DFT results

| crystal | space group | method | mean atomic volume [A^3/atom] | experimental value |
|---|---|---|---|---|
| KRbH2S2O6 | P1 | HSE06 | 15.0 | - |
| YKS2 | R-3m | CHGNet 0.3.0 (machine-learned potential) | 26.4 | volume = 25.54 Å³/atom (293 K, diffraction) |